Simulation summary

| Compound | Symmetry | Functional | Remark | Mean atomic volume [Å³/atom] | measured |
|---|---|---|---|---|---|
| Au2O3 | Fdd2, No. 43 | PBEsol | - | 13.4 | volume = 12.95 Å³/atom (diffraction) |
| K2AgBi | Cmcm | PET-OMat-S (machine-learned potential) | - | 37.3 | K2AgBi (C2221): volume = 35.01 Å³/atom (diffraction) |
| Bi3FeNi2S8 | R-3m, No. 166 | PBE | doubtful | 21.7 | - |
| PtInGa | F-43m, No. 216 | PBEsol | - | 19.6 | - |
| Ti2Mo2CN3 | Imm2 | MACE-MPA-0 (machine-learned potential) | - | 10.0 | - |
| rosiaite (PbSb2O6) | - | PBE | - | 15.7 | volume = 14.49 Å³/atom (diffraction) |
| MnFe | Pm-3m | LDA | - | 10.3 | - |
| Pb4SnSeTeS3 | Imm2, No. 44 | PBE | - | 29.0 | - |
| Ge | - | GFN1-xTB (tight binding) | - | 24.4 | volume = 22.63 Å³/atom (298 K, diffraction) |
| CoCu | P-6m2 | SevenNet-0 (machine-learned potential) | - | 11.4 | - |
| Al4AsP3 | Pm | GFN1-xTB (tight binding) | - | 22.8 | - |
| jadeite (NaAlSi2O6) | C2/c | MACE-MPA-0 (machine-learned potential) | - | 10.5 | volume = 10.03 Å³/atom (114 K, diffraction) |
| In4Sb3P | P-43m, No. 215 | LDA | - | 31.5 | - |
| NiAgCu2 | P-3m1 | EAM (force field) | - | 13.4 | - |
| rock-salt PbSe | - | PET-OMAD-S (machine-learned potential) | - | 28.4 | volume = 28.45 Å³/atom (120 K, diffraction) |
| triclinic RuP4 | - | MACE-MPA-0 (machine-learned potential) | - | 15.6 | volume = 15.44 Å³/atom (diffraction) |